Computed values

Hf11N15 (space group No. 12) by r2SCAN (remark: the magnetic order is undecided) → net magnetic moment 0.04 μB per atom
RbSn (space group No. 142) by HSE06 → net magnetic moment 0.00 μB per atom
monoclinic Te2V by r²SCAN+rVV10 → density 6.53 g/cm³, energy above competing phases 93 meV/atom, cohesive energy 3.77 eV/atom, states at Fermi level 0.53 per eV per atom
zircon (O4SiZr) by G0W0 from r²SCAN (with r²SCAN's spin-orbit coupling added) → calculated excess of the least direct gap over the band gap by G0W0 with spin-orbit coupling 0.29 eV
Co5Fe6Si (space group No. 44) by r2SCAN → net magnetic moment 2.07 μB per atom
Si26Tl3 (space group No. 164) by PBEsol → density 3.63 g/cm³, energy above competing phases 39 meV/atom, states at Fermi level 0.06 per eV per atom
Cs2S8Sn2Zn3 (space group No. 5) by r2SCAN → density 4.19 g/cm³, energy above competing phases 64 meV/atom, cohesive energy 3.29 eV/atom
Al2O6SrTh (space group No. 139) by r2SCAN → volume 10.8 Å³ per atom
NiTh2N3 (space group Immm) by r2SCAN → bulk modulus 197 GPa
Ba4OZn2(001) surface (space group No. 123) by RPBE → adsorption energy of N by RPBE -0.25 eV
Bi2Mg7O10 (space group No. 4) by r²SCAN+U → shear modulus 71 GPa, Young's modulus 171 GPa
Ca3N2 (space group No. 2) by HSE06 → calculated least direct gap 1.19 eV [measured: Ca3N2 (α, anti-bixbyite, Ia-3): band gap 1.55 eV]
Ba2O5Tc (space group No. 62) by r2SCAN → bulk modulus 84 GPa
Al2FeLi3O6 (space group No. 122) by r²SCAN+U → bulk modulus 98 GPa
AgAl2LiO12Si3Ti (space group No. 4) by r2SCAN → shear modulus 24 GPa, Young's modulus 65 GPa
Zr6VBr11 (space group P-1) by r²SCAN+rVV10 → calculated band gap 0.79 eV
O9Pb3TiZr2(10-10) surface (space group No. 156) by band alignment in G0W0 (on r²SCAN's bands) (remark: from the mean of two faces 0.9 eV apart) → ionisation energy by G0W0 6.95 eV, electron affinity by G0W0 at the most stable face 2.41 eV
trirutile-type NiO6Sb2 by r²SCAN+U → density 6.58 g/cm³, energy above competing phases -163 meV/atom
BaMoO6Ta2 (space group No. 189) by G0W0 with spin-orbit coupling → calculated band gap 2.37 eV
ordered CoGa0.5Al0.5(211) surface (space group No. 225) by r2SCAN → surface energy 2.31 J/m²
AgTe (space group No. 216) by r2SCAN → volume 30.9 Å³ per atom [measured: AgTe (Pnma): volume 25.74 Å³/atom (diffraction)]
Sc2GaSi2 (space group P4/mbm), (310) surface by r2SCAN → work function 3.86 eV
AgNa3S6Se2Y4 (space group No. 166) by r2SCAN → net magnetic moment 0.00 μB per atom
GeHf3Si5(031) surface (space group No. 22) by r2SCAN → surface energy 1.73 J/m²